First-principles data

DFT-PBE gives L12 LaPd3 (111) in Pm-3m (slab thickness = 4.9 Å) a calculated band gap of 0.00 eV. In experiments on bulk LaPd3 (Pm-3m), the band gap is 0 eV (a metal, no gap).

PBE+D3(BJ) predicts that a 2D form of rhombohedral AsSSbTe2 in R3m (3 ML) (remark: doubtful) has an ionization energy of 4.60 eV.

DFT-r2SCAN predicts that Zr_La in tetragonal Al6La in P4/nbm (1 out of 4) has a ΔE_sub of 1.09 eV.

DFT-PBEsol predicts that orthorhombic AgCu2Sn (100) in Pmn2_1 (slab thickness = 8.9 Å) has an E_vac − EF of 4.59 eV.

DFT-PBE gives YAlO3 in R32 a mean atomic volume of 11.6 Å³ per atom. Experimentally, YAlO3 (P63/mmc) has a volume of 12.34 Å³/atom (diffraction).

DFT-PBE gives tetragonal Ge2NiRu in P4/mmm a mean atomic volume of 13.5 Å³ per atom.

MACE-MPA-0 (machine-learned potential) predicts that monoclinic BOS2Sc in Cc has a polycrystalline shear modulus in the Voigt-Reuss-Hill approximation of 43.14 GPa, an isotropic Young's modulus in the Voigt–Reuss–Hill (VRH) scheme of 112.0 GPa, an ω_max(Γ) of the simulation cell of 1190 cm^-1, a polycrystalline Poisson's ratio ν (Hill average) of 0.298, a polycrystalline P-wave velocity of 7.068 km/s and a transverse sound velocity vt of the polycrystalline aggregate of 3.789 km/s.

DFT-r2SCAN gives Sb_Sn (site 1 of 4) in rhombohedral Si5Sn2 in R3m (1 out of 12) a unit cell dimension a of 4.080 angstrom, a unit-cell parameter c of 69.98 angstrom, an average distance from the dopant site to its 4 nearest neighbors of 2.591 angstrom and a volume change per atom of -0.186 %.

DFT-PBEsol gives rhombohedral CdGeO6SnZn in R3 a ΔE_mix vs. R3 CdZnSn2O6 and R3 CdZnGe2O6 of 14.81 meV/atom.

PBE+D3(BJ) predicts that a 2D form of trigonal NbSeTe in P-3m1 (1-layer) has a N(E) within ~0.2 eV of EF of 1.035 states/eV per atom.

PBE+D3 gives Ga_Si (next to 1 Ge and 3 Si) in trigonal CGeSi2 in P3m1 (with 5.56% gallium) a N(E) within ~0.4 eV of EF of 0.148 states/eV per atom.

MACE-MPA-0 (machine-learned potential) predicts that rhombohedral BrCu2Se (11-20) in R3m (slab thickness = 3.9 Å) has a surface formation energy of 0.17 J m-2.

DFT-PBEsol predicts that a neutral Hg-on-Cd antisite (site 4 of 5) in Cd5HgS6 in P3m1 (36-atom cell, from the pure elements) has an E_f of 0.92 eV.

DFT-PBEsol predicts that cubic Cs2CuF6 in Fm-3m (remark: doubtful) has a N(E) within ~0.4 eV of EF of 0.342 states/eV per atom and a spin polarisation in the vicinity of the Fermi level of 81.16 %.

DFT-PBEsol gives ε-FeSi-type nickel monosilicide a N(E) within ~0.4 eV of EF of 0.359 states/eV per atom.

PBE+D3(BJ) predicts that TiS3 in P21/m has a formation enthalpy of -1.14 eV atom⁻¹.